NbSiC2(11-20) slab (R3m), film thickness 6.4 Å by SevenNet-l3i5 (machine-learned potential) => surface energy 1.72 J/m²
Al2InB3Sb6 (Cm) by AM05 (remark: doubtful: it includes the strain energy of another functional's geometry) => formation energy 0.39 eV per atom
Y5In3O12 (P1) by DFT-LDA (remark: doubtful: it includes the strain energy of another functional's geometry) => energy of mixing from In2O3 and Y2O3 in the Pbcn structure 5.807 meV/atom
PdNiGe (palladium nickel germanide) (Pmn21) by DFT (PBEsol) => bulk modulus 172 GPa
Ta-Ga-Al compound TaGa2Al (I-4m2) by PET-OMat-S (machine-learned potential) => bulk modulus 133 GPa
La2YNbO7 (lanthanum yttrium niobium oxide) (Ama2) by DFT (PBEsol) (remark: doubtful) => mean electron effective mass 1.51 electron masses
AlTaO4 (aluminum tantalum oxide) (C2/m), (001) surface, film thickness 12.3 Å by HSE03 => calculated smallest direct gap 5.384 eV
Mo3SnS8 (molybdenum tin sulfide) (P-6m2), neutral Mo vacancy defect (Vac_Mo) (site 1 of 2), supercell size: 36 atoms by r2SCAN+D3(BJ) => density of states within about 0.4 eV of the Fermi level 0.097 states/eV per atom
Hg2SSe (P3m1) by Stillinger-Weber (force field) => bulk modulus 59 GPa
HfZrO4 (P-4m2), neutral O vacancy (site 2 of 2), under -0.75% of biaxial strain in the (001) plane, 24-atom cell by DFT-LDA => mean outward shift of the defect site's first shell of neighbours -0.041 Å, largest shift of a host atom 0.076 Å
WMoSi4 (tungsten molybdenum silicide) (P21/m), Al at the Si position (Al_Si) (next to 2 Mo, 5 Si and 3 W), site fraction 1/16 by DFT (PBEsol) (remark: doubtful) => density of states within about 0.4 eV of the Fermi level 0.176 states/eV per atom
CdNiTiTe4 (cadmium nickel titanium telluride), neutral Cd on the Te site (Cd_Te) (next to 3 Ni and 3 Ti) in a sheet, supercell size: 28 atoms by DFT-LDA (remark: doubtful) => work function 4.83 eV
Cu2ClI (Pmc21), (010) surface, 14.0 Å film by PBE+D3(BJ) => ionization potential 4.56 eV
Zr2TiN3 (zirconium titanium nitride) (Immm) by MACE-MPA-0 (machine-learned potential) => bulk modulus 247 GPa
Fe(001) slab (Fm-3m), film thickness 15.3 Å by DFT (PBE) (remark: doubtful) => calculated band gap 0.00 eV [measured: bulk Fe (phase not stated): band gap = 0 eV (a metal, no gap)]
NbW2CN2 (C2), (100) surface, 9.1 Å film by DFT (PBE) => work function 3.57 eV
Sn6SiGeO16 (Immm) by MACE-MPA-0 (machine-learned potential) => shear modulus (Hill average) 98.44 GPa, Young's modulus (Hill average) 251.2 GPa, highest zone-centre vibration of the computed cell 741.8 cm⁻¹, energy of mixing from Sn3GeO8 and Sn3SiO8 in the Cmmm structure 2.269 meV/atom
B32 LiZn(111) slab, film thickness 7.0 Å by DFT (PBEsol) => surface energy 0.81 J/m²
TaNbC2 (tantalum niobium carbide) (R-3m), (11-20) surface, film thickness 7.9 Å by WC => density of states within about 0.2 eV of the Fermi level 0.477 states/eV per atom
w-BN (P63mc), (10-10) surface, 6.6 Å film by DFT (PBEsol) => mean distance to the nearest neighbour 1.418 Å, distance between the film's outermost nuclei 7.986 Å, shortest distance between two atoms 1.418 Å
Mg-Zn compound Mg2Zn, (001) surface slab, t_film ≈ 10 Å, surface ∥ parent {0001}_hex, Ag replacing the outermost Mg by DFT-LDA (remark: doubtful) => density of states within about 0.2 eV of the Fermi level 0.377 states/eV per atom
Cu-Au-Sn compound CuAuSn, (001) surface slab, ~13 Å thick ({001} of the parent tetragonal lattice), outermost Sn replaced by Sb by DFT (PBE) (remark: doubtful) => density of states within about 0.2 eV of the Fermi level 0.399 states/eV per atom
HfZrN2 (C2/m) by SevenNet-l3i5 (machine-learned potential) => formation energy -1.72 eV per atom
SnSb (tin antimonide) (I-4m2), (100) surface, film thickness 5.9 Å by r2SCAN meta-GGA => calculated band gap 0.00 eV [measured: bulk SnSb (alloy, R-3m): band gap = 0 eV (metallic, no gap)]
delta′-NbN, Ti at the Nb position (Ti_Nb), with 25% titanium by r2SCAN meta-GGA => density of states within about 0.4 eV of the Fermi level 0.301 states/eV per atom
AgIn (P-6m2), (11-20) surface, 11.1 Å film by DFT (PBEsol) => surface energy 0.58 J/m²
GaP (gallium phosphide), neutral H interstitial (H_i), supercell of 32 atoms, under gallium-rich conditions by DFT-LDA (remark: doubtful: it includes the strain energy of another functional's geometry) => formation energy 1.70 eV
hexagonal Ta2N(10-10) slab (P-31m), film thickness 18.2 Å by DFT (PBEsol) => density of states within about 0.2 eV of the Fermi level 0.507 states/eV per atom
ScGe2SbS5 (P3m1) by DFT-LDA (remark: doubtful) => mean electron effective mass 0.73 electron masses
Ni2AuCuSn4 (P2/m), Co substituting for Ni (next to 2 Cu and 6 Sn), 1 in 8 by DFT (PBE) => density of states within about 0.4 eV of the Fermi level 0.455 states/eV per atom
Ba2CuO2Se (P4/mmm), neutral Cu vacancy defect (Vac_Cu), supercell size: 24 atoms by DFT (PBE) => mean outward shift of the defect site's first shell of neighbours 0.197 Å, largest shift of a host atom 0.197 Å
YGaSc3InN6 (Cm) by PET-OMAD-S (machine-learned potential) => formation energy -1.30 eV per atom